hybrid DFT (HSE06) gives Al substituting for Mn in RaMn2O3 (space group C2/m) (1 in 12) (remark: doubtful: the moment doesn't fit the electron count, so bands are partly filled on this k-mesh) a calculated widest gap near the Fermi level of 2.386 eV, a calculated gap between filled and empty levels of 0.000 eV, a net spin moment of the cell of 4.512 μB and a largest spin moment on one atom of 4.483 μB. DFT (r2SCAN) gives La2Sc2Ge2C (space group I4/mmm) a volume of 23 Å³ per atom. hybrid DFT (HSE06) gives the point defect As_O (site 2 of 3) in Y4S3O4 (space group Amm2) (1 in 12) (remark: doubtful) a calculated widest gap near the Fermi level of 0.716 eV. hybrid DFT (HSE06) gives the (10-10) surface of NiZn2Al6 (space group P-62m) (17.9 Å film) (remark: doubtful: the k-mesh, or the interpolation on it, may be too coarse) a density of states within about 0.2 eV of the Fermi level of 0.244 states/eV per atom. vdW-DF3-opt2 gives the point defect V_Ge⁰ (next to 4 Si) in Si2GeSn (space group Pmm2) (32-atom cell) a density of states within about 0.4 eV of the Fermi level of 0.200 states/eV per atom. DFT (r2SCAN) predicts that the point defect Cd_Cu in AgCuF6 (space group R-3) (1 in 4) (remark: doubtful) has a largest spin moment on one atom of 1.024 μB. r2SCAN+SOC gives the point defect Ag_In in ZnIn2 (space group Fm-3m) (1 in 16) a substitution energy of 0.2 eV. DFT (r2SCAN) gives the (010) surface plane of Ca2PtAu (space group Amm2) (5.8 Å film) a mean distance to the nearest neighbour of 2.824 Å, a distance between the film's outermost nuclei of 4.024 Å and a shortest distance between two atoms of 2.738 Å. r2SCAN+SOC gives the point defect Ti_Al (site 3 of 3) in MoAl5 (space group P6_322) (1 in 30) a density of states within about 0.4 eV of the Fermi level of 0.229 states/eV per atom. GAM predicts that the point defect Si_C in γ-MoC (space group P-6m2) (1 in 18) (remark: doubtful: it includes the strain energy of another functional's geometry) has a substitution energy of 1.2 eV. hybrid DFT (HSE06) predicts that a (100) film of Pd4AgSn (about 8 Å thick (on the ordered crystal's own axes), with Ni for the outermost Pd) has a density of states within about 0.2 eV of the Fermi level of 0.239 states/eV per atom, a spin polarisation near the Fermi level of 17.40 % and a largest spin moment on one atom of 0.940 μB. DFT (r2SCAN) gives the point defect Fe_Ni in ScRhNiZn (space group F-43m) (1 in 8) a lattice constant a of 6.087 Å, a mean distance from the doped site to its 8 nearest neighbours of 2.606 Å and a change in volume per atom of -0.123 %. hybrid DFT (HSE06) gives the (010) surface plane of IrCoNiAl3 (space group Amm2) (4.1 Å film) (remark: doubtful: it includes the strain energy of another functional's geometry) a surface energy of 2.0 J/m². DFT (r2SCAN) gives the (110) surface plane of BaSrMgAs2 (space group Cmc2_1) (13.1 Å film) a surface energy of 0.9 J/m². r2SCAN+D3(BJ) gives SrTl2O2 (space group R-3m) a bulk modulus of 39 GPa. hybrid DFT (HSE06) predicts that HfSiO4 (space group I41/amd) has a calculated widest gap near the Fermi level of 7.206 eV and a calculated gap between filled and empty levels of 7.206 eV. Experimentally, HfSiO4 (amorphous) has a band gap of 6.0 eV. DFT-PBEsol gives the point defect Nb_Np in NpAl3 (space group Pm-3m) (1 in 8) (remark: not the ground state) a density of states within about 0.4 eV of the Fermi level of 1.437 states/eV per atom, a spin polarisation near the Fermi level of 65.27 %, a net spin moment of the cell of 27.48 μB and a largest spin moment on one atom of 3.373 μB. r2SCAN+SOC gives Cu substituting for Zn in YIrZn (space group P31m) (1 in 9) (remark: doubtful: it includes the strain energy of another functional's geometry) a substitution energy of 0.6 eV. PBEsol+DMFT gives the point defect Si_Ge in Zr2Fe3Ge (space group P6_3/mmc) (1 in 6) a largest lasting moment of a d shell in the paramagnet of 1.159 μB and a largest instantaneous moment of a d shell of 2.079 μB. hybrid DFT (HSE06) gives IrFe6Ru2 (space group Immm) (remark: doubtful: it includes the strain energy of another functional's geometry) an energy of mixing from IrRu8 and IrFe8 in the I4/mmm structure of 12.92 meV/atom. HSE06+D3 gives AlOCl (space group Pca2_1) a volume of 19 Å³ per atom. In experiments on AlOCl (Pmmn), the volume is 16.71 Å³/atom (diffraction). r2SCAN+SOC predicts that the point defect In_Sn in U2Fe2Sn (space group P4/mbm) (16.7% In) (remark: doubtful: the average over energy may be far from the value at the Fermi level itself, and can even change the other way) has a density of states within about 0.4 eV of the Fermi level of 1.350 states/eV per atom. DFT (r2SCAN) predicts that the point defect Mg_Zn in Sr2Ag3Zn (space group Fmmm) (1 in 6) has a substitution energy of 0.4 eV. hybrid DFT (HSE06) gives RbAg2Cl3 (space group Immm) a calculated smallest direct gap of 3.638 eV.